First-principles data

| Compound | Symmetry | System | measured | Theory | Remark | Mean atomic volume [Å³/atom] |
|---|---|---|---|---|---|---|
| TiSn3S4Se4 | C2/m | +3% biaxial strain in the (010) plane | - | DFT-r2SCAN | - | 26 |
| ScGe2SbTe5 | P3m1 | -1.5% equibiaxial strain in (0001) | - | rev-vdW-DF2 | - | 29 |
| ZnGa2GeO6 | P-6m2 | - | - | DFT-r2SCAN | - | 11 |
| C15 CaPt2 | - | pressure: 1.5 GPa | - | AM05 | - | 18 |
| Ca2H3AsO6 | P-62m | - | - | SevenNet-0 (machine-learned potential) | - | 11 |
| MnPt3 | P4/mmm | - | MnPt3 (Pm-3m): volume 14.83 Å³/atom (diffraction) | DFT-PBEsol | not the ground state | 15 |
| MgInAlO4 | R3m | - | - | DFT-PBE | - | 12 |
| SnSiO4 | I-4 | - | - | DFT-PBE | - | 19 |